Calculated properties

Crystal, Space group, System, Functional, Remark, Atomic volume [A^3/atom], lab value
La4Mg3Ga, R-3m, at 3 GPa, HSE, -, 28, -
RbScTe2, #194, "biaxial ε∥ = +1.6%, (0001) plane", GGA-PBEsol, -, 33, -
MgTe4Zn3, #160, -, MACE-MPA-0+D3(BJ) (machine-learned potential), -, 30, -
AuCuGeLa2SnZn4, #38, -, PET-OMAD-S (machine-learned potential), -, 20, -
BaBrClH, #6, external pressure of 4 GPa, HSE, -, 24, -
Mg2STe, #8, -, LDA, -, 27, -
RuSi2Zr2, #71, +0.5% [001] uniaxial strain, GGA-PBEsol, -, 16, -
Cd4STe3, #160, -, r²SCAN, -, 33, -
α-O7V2Zn2, #15, "biaxial ε∥ = +2%, (001) plane", r²SCAN, -, 13, unstrained O7V2Zn2 (C2/m): volume = 12.71 Å³/atom (diffraction)
GeSi2Sn2, #160, -2.4% [0001] uniaxial strain, GFN1-xTB (tight binding), -, 26, -
In2O3, #12, +3% [100] uniaxial strain, r²SCAN, -, 12, unstrained In2O3 (R-3c): volume = 12.61 Å³/atom (diffraction)
Ca4S3Se, #123, external pressure of 1.5 GPa, HISS, -, 23, -
α-N, #205, external pressure of 1 GPa, r2SCAN+D3(BJ), doubtful: two programs disagree under rVV10, 18, -
BaI2O4, #68, -, vdW-DF-C09, doubtful: it relaxed to a cell whose proportions differ from the given one's by over 8%, 20, -
AlMo, #51, -, LDA, -, 15, -
InAlSe3, C2/m, at 3 GPa, vdW-DF-cx, -, 25, -